Calculated properties

According to PET-MAD-S 1.6 (machine-learned potential), trigonal TaNb2C3 [P-3m1, #164] has a mean atomic volume of 11.3 A^3/atom.
According to DFT-PBE, PbSb2O6-type SrSb2O6 [P-31m] has a mean atomic volume of 15.0 A^3/atom. When it is measured, the volume is 14.35 Å³/atom (294 K, diffraction).